Computed values

r²SCAN gives CuAgHf4 [P4/mmm, no. 123] a DOS within ~0.2 eV of EF of 0.463 states/eV per atom.
HSEsol gives MnVNb2 [Fm-3m, no. 225] (remark: doubtful: a missing or small moment may come from starting with too little spin, or none) a DOS within ~0.2 eV of EF of 0.917 states/eV per atom.
PBEsol predicts that Al5W3 [Pmmm, no. 47] has a DOS within ~0.2 eV of EF of 0.496 states/eV per atom.
HSE06+D3(BJ) gives Ga2Ag2S3Te [P3m1, no. 156] a DOS within ~0.2 eV of EF of 0.142 states/eV per atom.
MGGAC gives RuCeBa2O6 [Fm-3m, no. 225] a DOS within ~0.2 eV of EF of 0.411 states/eV per atom, a spin polarisation in the vicinity of the Fermi level of -99.99 % and a max. atomic spin moment ms of 1.546 μ_B.
r²SCAN predicts that Sn2Mg4BaSi [P4/mmm, no. 123] (cell parameters taken from BaMg4Ge2Si) has a DOS within ~0.2 eV of EF of 0.167 states/eV per atom.
PBEsol+SOC gives Sr2FeTaO6 [Fm-3m] (remark: not the ground state) a DOS within ~0.2 eV of EF of 0.189 states/eV per atom, a max. atomic spin moment ms of 3.899 μ_B and a largest orbital moment magnitude on any atom of 0.031 μ_B.
HISS predicts that VNb2Zr2N5 [P3m1, no. 156] (cell parameters taken from Ta2Nb2VN5) has a DOS within ~0.2 eV of EF of 0.269 states/eV per atom.
PBEsol+D3(BJ) predicts that Bi2SrSe6 [P-31m, no. 162] has a DOS within ~0.2 eV of EF of 0.520 states/eV per atom.
HISS predicts that MoAl5 [P-62m] has a DOS within ~0.2 eV of EF of 0.405 states/eV per atom.
HISS predicts that Ag2ZrY [Amm2, no. 38] has a DOS within ~0.2 eV of EF of 0.913 states/eV per atom and a Fermi-surface average of vF of 2.290 10⁵ m/s.
HSE06 predicts that YLaCd4 [F-43m, no. 216] has a DOS within ~0.2 eV of EF of 0.593 states/eV per atom.
LDA predicts that InZnAgMn [P4mm, no. 99] (-0.75% axial strain in the [110] direction) has a DOS within ~0.2 eV of EF of 0.503 states/eV per atom, a Fermi-surface average of vF of 4.627 10⁵ m/s and a max. atomic spin moment ms of 3.565 μ_B.
WC predicts that WC-type tantalum carbide (under +1.12% shear between [11-20] and [1-100]) has a DOS within ~0.2 eV of EF of 0.830 states/eV per atom and a Fermi-surface average of vF of 3.666 10⁵ m/s.
r²SCAN predicts that PdCuP [F-43m, no. 216] has a DOS within ~0.2 eV of EF of 0.477 states/eV per atom, a Fermi-surface average of vF of 8.090 10⁵ m/s, a ħω_p (directional average) of 7.588 eV and a ρ0λ averaged over transport directions of 7.010 10⁻¹⁶ Ω m².
PBEsol gives Ga2FeTe4 [P-42m, no. 111] (-3.6% axial strain in the [001] direction) (remark: not the ground state) a DOS within ~0.2 eV of EF of 0.471 states/eV per atom, a spin polarisation in the vicinity of the Fermi level of -60.43 %, a max. atomic spin moment ms of 3.044 μ_B, a strain energy per atom of 3.976 meV per atom and a uniaxial stress (+ tensile, − compressive) of -1.132 GPa.
r2SCAN+rVV10 predicts that Sc2Ge [P4/nmm, no. 129] (cell parameters taken from Ti2Ge) has a DOS within ~0.2 eV of EF of 0.536 states/eV per atom.
r²SCAN gives Ga2SbSe4 [I4/m, no. 87] a DOS within ~0.2 eV of EF of 0.640 states/eV per atom.
PBEsol gives FeSnF6 [R-3] a DOS within ~0.2 eV of EF of 0.607 states/eV per atom, a spin polarisation in the vicinity of the Fermi level of -94.92 % and a max. atomic spin moment ms of 3.597 μ_B.
LDA gives Au4Cr [I4/m] (remark: not the ground state) a DOS within ~0.2 eV of EF of 0.583 states/eV per atom, a spin polarisation in the vicinity of the Fermi level of 38.42 % and a max. atomic spin moment ms of 3.398 μ_B. Experimentally, it has an ordered moment of 3.2 μB (Au4X structure, for Cr, literature magnetic measurement).
PBEsol gives V8Au [I4/mmm] (-2% biaxial strain in the (001) plane) a DOS within ~0.2 eV of EF of 0.966 states/eV per atom, a strain energy per atom of 10.23 meV per atom and a mean in-plane stress (negative in compression) of -6.343 GPa.
GFN1-xTB (tight binding) predicts that GeSi7C2 [R3m] (-1% biaxial strain in the (0001) plane) has a DOS within ~0.2 eV of EF of 0.076 states/eV per atom, a strain energy per atom of 2.251 meV per atom and a mean in-plane stress (negative in compression) of -1.935 GPa.
r²SCAN predicts that Hf5BN4 [I4/m] (at 3 GPa) has a DOS within ~0.2 eV of EF of 0.240 states/eV per atom.
AM05 predicts that TiCrRu5Ir [Amm2] has a DOS within ~0.2 eV of EF of 1.020 states/eV per atom.
r²SCAN gives TiMoGe2Si2 [Amm2] (+1% uniaxial strain along [001]) a DOS within ~0.2 eV of EF of 0.397 states/eV per atom, a strain energy per atom of 1.356 meV per atom and a uniaxial stress (+ tensile, − compressive) of 3.059 GPa.
PBEsol predicts that Y3Sb2Te [P-3m1, no. 164] has a DOS within ~0.2 eV of EF of 0.300 states/eV per atom, a G_VRH of 38.18 GPa, a Hill-averaged Young's modulus of 95.89 GPa, an elastic tensor component C11 of 114.4 GPa, an elastic tensor component C12 of 33.48 GPa and an elastic tensor component C13 of 49.52 GPa.
rMS-RPBEl gives AlAu2Zn [P4/mmm, no. 123] (cell parameters taken from MgAu2Al) a DOS within ~0.2 eV of EF of 0.242 states/eV per atom and a Fermi-surface average of vF of 12.69 10⁵ m/s.
rVV10 predicts that CuIrHf [Cmcm, no. 63] (biaxially strained by -2.25% in the (010) plane) has a DOS within ~0.2 eV of EF of 0.516 states/eV per atom.
HSE06 gives CsNaHgF6 [P3m1] (remark: doubtful: the average over energy may be far from the value at the Fermi level itself, and can even change the other way) a DOS within ~0.2 eV of EF of 0.800 states/eV per atom.
r²SCAN gives Hf3CN2 [I4/mmm, no. 139] (cell parameters taken from Ti3CN2) a DOS within ~0.2 eV of EF of 0.190 states/eV per atom.
optB86b-vdW predicts that AlRhPt2 [P4/mmm, no. 123] has a DOS within ~0.2 eV of EF of 0.689 states/eV per atom and a Fermi-surface average of vF of 4.836 10⁵ m/s.
HSE06 gives TlTa3 [P4/mmm, no. 123] (external pressure of 4.5 GPa) a DOS within ~0.2 eV of EF of 0.371 states/eV per atom and a Fermi-surface average of vF of 4.349 10⁵ m/s.